Simulation summary

1. ZrCl3 (zirconium(III) chloride) (Pmmn): PBE0 volume 34 Å³/atom; vs measured: ZrCl3 (C2/m): volume = 40.84 Å³/atom (diffraction)
2. Hg2S (Pnma): r2SCAN+rVV10 volume 25 Å³/atom
3. K4V2O7 (C2/m): r2SCAN+U volume 17 Å³/atom
4. monoclinic copper germanium sulphide (Cc): HSEsol volume 18 Å³/atom
5. RbYbLuF6 (I4mm): r2SCAN volume 16 Å³/atom
6. NaP2N3F2 (R3): HSE06 volume 15 Å³/atom
7. Na2Mg(SO3)2·2H2O (P-1): HSE06+D3 volume 11 Å³/atom
8. Li5SrYbBi3 (I4mm): r2SCAN+rVV10 volume 24 Å³/atom
9. MnFeTe2 (Pccm): r2SCAN+rVV10 volume 27 Å³/atom
10. Na2LiCuS2 (Ibam): PBE volume 17 Å³/atom
11. TbRh2Pd2Cd3 (Pn-3m): r2SCAN volume 17 Å³/atom
12. FeIr (Pm-3m): r2SCAN volume 13 Å³/atom
13. MgAl2S4 (Pmn21): r2SCAN volume 22 Å³/atom; vs measured: MgAl2S4 (Pnma): volume = 19.10 Å³/atom (diffraction)
14. La2CI2 (R-3m): r2SCAN volume 33 Å³/atom
15. Ta5Ni2Ge3 (P2_1/m): r2SCAN volume 15 Å³/atom
16. Sc2BeGa (Fm-3m): r2SCAN volume 17 Å³/atom
17. KV2F7 (I4/mmm): r2SCAN+U volume 12 Å³/atom
18. TiF4 (I4122): r2SCAN volume 22 Å³/atom
19. TlP6Cl (Pc): LDA volume 21 Å³/atom
20. TlNbCl3 (P-6): r2SCAN+U volume 26 Å³/atom
21. Ar2KRuF6 (Fm-3m): r2SCAN volume 19 Å³/atom
22. KYS2 (P6_3/mmc): r2SCAN+rVV10 volume 26 Å³/atom; vs measured: KYS2 (R-3m): volume = 25.54 Å³/atom (293 K, diffraction)
23. YOs2Ga3 (Cmmm): r2SCAN volume 17 Å³/atom
24. Tm2TeS2 (Immm): r2SCAN volume 29 Å³/atom